[rVV10] Mo2 S3 Se3 Ti1 (#8): energy of formation = -0.85 eV per atom
[PET-MAD-S 1.6 (machine-learned potential)] Bi1 Ru2 Sc1 (#225): energy of formation = -0.31 eV per atom
[r²SCAN-L] Ni3 Sn1 (#59) (remark: doubtful: it includes the strain energy of another functional's geometry): energy of formation = -0.14 eV per atom [expt.: Ni3 Sn1 (P63/mmc): formation enthalpy -93.8 kJ/mol, or -0.243 eV per atom]
[DFT-LDA] Nb2 Se3 (#156) (remark: doubtful: it includes the strain energy of another functional's geometry): energy of formation = -0.87 eV per atom
[HSE] Al1 Zn1 Zr2 (#139) (remark: doubtful: it includes the strain energy of another functional's geometry): energy of formation = -0.37 eV per atom
[rMS-RPBEl] Co4 In1 S8 (#216) (remark: doubtful: it includes the strain energy of another functional's geometry): energy of formation = -0.32 eV per atom
[rVV10] Au1 Br4 Tl1 (#12): energy of formation = -0.65 eV per atom
[GGA-PBEsol] Ag6 Au7 (#166): energy of formation = 0.05 eV per atom